Simulation summary

crystal & symmetry & case & method & remark & result & experiment \\
\hline
ordered Zr0.5Ti0.5Se2 & P2/m & (100) in-plane biaxial strain of +1.5% & optB88-vdW & - & calculated band gap E_g 0.00 eV & - \\
Al1 Fe1 Mn1 W1 & F-43m & (001) in-plane biaxial strain of -1% & BEEF-vdW & without LO-TO splitting & ω_max(Γ) 360 cm-1 & - \\
Au3 Cr1 & Pm-3m & - & r2SCAN meta-GGA & - & DOS near E_F (about ±0.2 eV) 0.331 states/eV per atom; mean carrier speed at the Fermi energy 6.635 10⁵ m/s; spin polarization ratio near the Fermi energy -15.63 % & - \\
Li1 Mo1 Na1 Se4 & I-4 & - & r2SCAN meta-GGA & - & directionally averaged hole effective mass (harmonic mean) 1.502 m_e & - \\
NaBaScWO6 & F-43m & - & DFT (PBEsol) & - & density 6.208 g/cm3; average nearest-neighbor distance 2.126 Å; a-axis lattice constant 8.036 Å; Sc-site bond length averaged over the 6 nearest neighbours 2.091 Å & - \\
Ag1 Ga3 Sc2 & P3m1 & - & r²SCAN+SOC & - & formation energy per atom -0.57 eV per atom & - \\
Cu2AgZn & P4/mmm & - & HSE03 & without LO-TO splitting & ω_max(Γ) 191 cm-1 & - \\
Ag1 K1 Mg1 Te2 & I-4m2 & - & PET-OMAD-S+D3(BJ) (machine-learned potential) & - & bulk modulus B_0 31 GPa & - \\
Ge3 Pt1 Sr1 & Fmm2 & - & OFR2 & - & DOS near E_F (about ±0.4 eV) 0.316 states/eV per atom & - \\
C3 Ga1 Ge3 N1 & Pm & at the lattice parameters of GaSi3C3N & r2SCAN meta-GGA & - & low-frequency dielectric constant 9.6 & - \\
ordered Cd0.25Zn0.75Se0.75Te0.25 & P3m1 & uniaxial [11-20] strain of -0.75% & B1WC & - & calculated direct gap E_g,dir 0.620 eV & - \\
Mo1 Ta2 W4 & R-3m & - & HSE12s & - & volume 16.2 Å³/atom & - \\
H1 Ta2 & I41/amd & - & PET-MAD-S 1.6 (machine-learned potential) & - & volume 12.7 Å³/atom & - \\
TiIn3 & I4/mmm & - & revTPSS & - & DOS near E_F (about ±0.2 eV) 0.503 states/eV per atom; mean carrier speed at the Fermi energy 4.454 10⁵ m/s & - \\
ordered Sc0.625In0.375N & Immm & - & DFT (PBEsol) & - & volume 11.7 Å³/atom & - \\
In2 Mg1 Sr1 Zn1 & I-4m2 & - & DFT (PBEsol) & - & bulk resistivity at room temperature 19.5 μΩ·cm & - \\
LaHfRh2 & P4/mmm & - & r2SCAN meta-GGA & - & DOS near E_F (about ±0.2 eV) 0.755 states/eV per atom; mean carrier speed at the Fermi energy 3.431 10⁵ m/s; direction-averaged Drude plasma frequency 4.537 eV; Drude plasma frequency for light polarized in the basal plane 4.489 eV; intraband plasma energy for polarisation parallel to the c axis 4.630 eV; orientation-averaged ρλ product 11.14 10⁻¹⁶ Ω m² & - \\
Br6 Cs2 Mn1 Pb1 & P-3m1 & - & r²SCAN+rVV10 & doubtful & directionally averaged hole effective mass (harmonic mean) 1.680 m_e & - \\
ordered Mg0.75Zn0.25O & P-43m & pressure: 16 GPa & r2SCAN meta-GGA & - & calculated direct gap E_g,dir 3.819 eV & - \\
Y2ScRh3Ni3In3 & Imm2 & -0.5% biaxial strain in the (010) plane & DFT (PBEsol) & without LO-TO splitting & ω_max(Γ) 238 cm-1 & - \\
Cr1 Rb1 S1 Te1 & Cm & - & optB86b-vdW+U & - & highest spin magnetic moment among all atomic sites 3.410 μ_B & - \\
Ca2Co2BSi & Immm & -2% biaxial strain in the (100) plane & DFT-LDA & - & DOS near E_F (about ±0.2 eV) 0.466 states/eV per atom; ⟨σ_∥⟩ (tension positive) -3.211 GPa & - \\
CuAlO2 & Pna21 & - & DFT (PBEsol) & without LO-TO splitting & ω_max(Γ) 798 cm-1 & CuAlO2 (rhombohedral delafossite, R-3m): highest zone-centre phonon = 767.2 cm⁻¹ (Raman spectroscopy) \\
ordered GaP0.4As0.4Sb0.2 & R3m & at the lattice parameters of In5P2As2Sb & PET-MAD-S 1.6 (machine-learned potential) & - & lowest Γ-point phonon frequency excluding acoustic modes (imaginary reported as negative) 43.04 cm-1 & - \\